{"formula": "cubic boron arsenide", "sg": "F-43m", "case": "[110] axis strained uniaxially by -2.25%", "xc": "optB88-vdW", "computed band-gap energy [eV]": 1.17, "lab value": "unstrained BAs (cubic (zinc blende), F-43m): band gap = 1.82 eV (single crystal, 300 K, UV-visible absorption)"}
{"formula": "B1 silver chloride", "xc": "DFT-HSE06", "computed band-gap energy [eV]": 2.41, "lab value": "band gap = 3.25 eV (indirect)"}
{"formula": "vacancy-ordered double perovskite rubidium hexachlorostannate", "sg": "Fm-3m", "xc": "DFT-HSE06", "computed band-gap energy [eV]": 3.91, "lab value": "optical gap = 4.42 eV (powder, diffuse reflectance)"}
{"formula": "c-boron phosphide", "case": "[111] axis strained uniaxially by +2.4%", "xc": "GW (G₀W₀@PBEsol)", "computed band-gap energy [eV]": 1.82, "lab value": "unstrained BP (F-43m): band gap = 2.0 eV (300 K)"}